Simulation summary

Al2 Cu4 Ni1 (R3m), (0001) plane strained biaxially by +1.5% by EAM (force field) (remark: doubtful: it relaxed to a cell whose proportions differ from the given one's by over 8%) => volume 13.4 Å³/atom
4H-carborundum (P6<sub>3</sub>mc), (0001) plane strained biaxially by +2.4% by non-SCC DFTB (tight binding) => volume 11.0 Å³/atom; vs lab value: unstrained SiC (27-layer polytype, R3m): volume 10.34 Å³/atom (diffraction)